zinc-blende CdS | PET-OMat-S (machine-learned potential) | volume per atom: 26 Å³ per atom; vs measured: volume = 24.81 Å³/atom (diffraction)
ZrGeSi$_2$O$_8$ (P3), at 4 GPa | GGA-PBE | volume per atom: 17 Å³ per atom
WMoO$_6$ (Amm2) | MACE-MPA-0 (machine-learned potential) | volume per atom: 15 Å³ per atom
Ta$_2$NbW$_3$ (Cmmm), biaxial ε$_∥$ = +2%, (001) plane | r²SCAN | volume per atom: 17 Å³ per atom
rock-salt NaF, biaxial ε$_∥$ = -0.75%, (111) plane | LDA | volume per atom: 11 Å³ per atom; vs measured: unstrained NaF (Fm-3m): volume = 12.49 Å³/atom (341 K, diffraction)
stranskiite (CuZn$_2$As$_2$O$_8$), biaxial ε$_∥$ = +1.5%, (010) plane | GGA-PBEsol | volume per atom: 12 Å³ per atom; vs measured: unstrained CuZn2As2O8 (P-1): volume = 12.06 Å³/atom (diffraction)
Mn$_2$Co$_4$TlGa (R-3m) | PET-OMat-S (machine-learned potential) | volume per atom: 13 Å³ per atom
InGa2AlSe6 (R3) | PBE+D3(BJ) | volume per atom: 22 Å³ per atom